First-principles data

1. Rh$_2$O$_3$ (rhodium(III) oxide) in R$\bar{3}$c: MACE-MPA-0+D3(BJ) (machine-learned potential) cell volume per atom 10.7 Å³ per atom
2. NbOCl$_3$ (niobium oxytrichloride) in P4$_2$/mnm, at 1.5 GPa: HSE06@PBE calculated E$_{gap}$ 3.95 eV
3. Ag1 As1 F4 in Cmmm, on the lattice of AgSbF4: HSE06@PBE calculated minimum vertical band gap 3.514 eV
4. Ag3AuCl4 in P-43m: optB88-vdW calculated minimum vertical band gap 0.855 eV
5. hexagonal-diamond germanium in P6$_3$/mmc, +1.2% biaxial strain in the (10-10) plane: optB86b-vdW (remark: doubtful: it includes the strain energy of another functional's geometry) energy relative to the unstrained structure -0.381 meV/atom
6. O3 Pb1 Ru1 in Pm$\bar{3}$m, at 5 GPa: GGA-PBE total density of states (TDOS) at E$_F$ 0.509 states/eV per atom, spin polarisation of the electronic states near the Fermi level -9.94 %, maximum local spin moment 1.112 Bohr magnetons
7. Bi5Sb3 in R3m, +1.6% uniaxial strain along [11-20]: GGA-PBE energy relative to the unstrained structure 1.313 meV/atom, σ (uniaxial, tension positive) 0.806 GPa
8. Al8 Au3 Ti1 in C222: MACE-MPA-0 (machine-learned potential) wavenumber of the lowest-lying optical phonon at the Brillouin zone centre (negative if imaginary) -47.87 cm-1
9. Ag2 Ga1 Lu1 O4 in P1: DFT-LDA (remark: doubtful: it includes the strain energy of another functional's geometry) total energy with respect to the C2/m-ordered phase -11.39 meV/atom
10. antifluorite magnesium stannide, at 8 GPa: revTPSS cell volume per atom 22.6 Å³ per atom [experiment: Mg2Sn (Fm-3m) at ambient pressure: volume 25.73 Å³/atom (diffraction)]
11. PdO (palladium oxide) in P6$_3$mc: r²SCAN density of states within about 0.2 eV of the Fermi energy 0.571 states/eV per atom, average band velocity magnitude at E$_F$ 3.068 10⁵ m/s
12. delta2-molybdenum mononitride, +1.6% biaxial strain in the (11-20) plane, other dimensions held: GGA-PBEsol density of states within about 0.2 eV of the Fermi energy 0.492 states/eV per atom, average band velocity magnitude at E$_F$ 6.704 10⁵ m/s, mean biaxial stress (tension positive) 14.21 GPa
13. ordered Sn$_{0.2}$Si$_{0.8}$C in R3m, -0.5% biaxial strain in the (0001) plane: GGA-PBE orientationally averaged effective hole mass (harmonic average) 0.613 m_e, energy relative to the unstrained structure 0.927 meV/atom, mean biaxial stress (tension positive) -2.492 GPa
14. CaHg5 in P6/mmm: GGA-PBEsol density of states within about 0.2 eV of the Fermi energy 0.378 states/eV per atom
15. ordered Sn$_{0.25}$Si$_{0.25}$Ge$_{0.5}$ in Cm: GGA-PBE (remark: doubtful: the gap is so narrow that the bands may be crossed or inverted) calculated minimum vertical band gap 0.092 eV
16. ordered Al$_{0.75}$In$_{0.25}$P in P$\bar{4}$3m: PBE+D3(BJ) cell volume per atom 21.7 Å³ per atom
17. Co1 Ni3 Si4 in Pm, at 12 GPa: GGA-PBE longest Si–X distance (X = first-shell neighbor) 2.603 angstrom, relative change in volume ΔV/V$_0$ -5.975 %
18. Cd1 Ge1 In2 O6 in P$\bar{6}$m2: r²SCAN a-axis lattice constant 3.494 angstrom, cell length c 12.42 angstrom, volumetric mass density 6.456 g cm⁻³, mean NN distance 1.991 angstrom
19. tetragonal strontium titanate in I4/mcm: HSE calculated E$_{gap}$ 3.36 eV [experiment: band gap 3.26 eV (perovskite, single crystal, 3 K, optical absorption)]
20. gamma-Zn3P2O8 in P21/c, +1% uniaxial strain along [010]: HSE06@PBE calculated minimum vertical band gap 5.791 eV
21. hexagonal tantalum diboride, +0.75% biaxial strain in the (0001) plane: GGA-PBEsol density of states within about 0.2 eV of the Fermi energy 0.322 states/eV per atom, average band velocity magnitude at E$_F$ 8.848 10⁵ m/s, energy relative to the unstrained structure 1.728 meV/atom, mean biaxial stress (tension positive) 4.012 GPa
22. Na3ClI2 in P-3m1: DFT-LDA cell volume per atom 27.1 Å³ per atom
23. Ba1 Ni8 P4 in I4/m: GGA-PBE formation energy -0.64 eV per atom
24. rutile MnF2 in P42/mnm: PET-OMat-S (machine-learned potential) incompressibility 81 GPa [experiment: bulk modulus 89 GPa (rutile, ultrasonic)]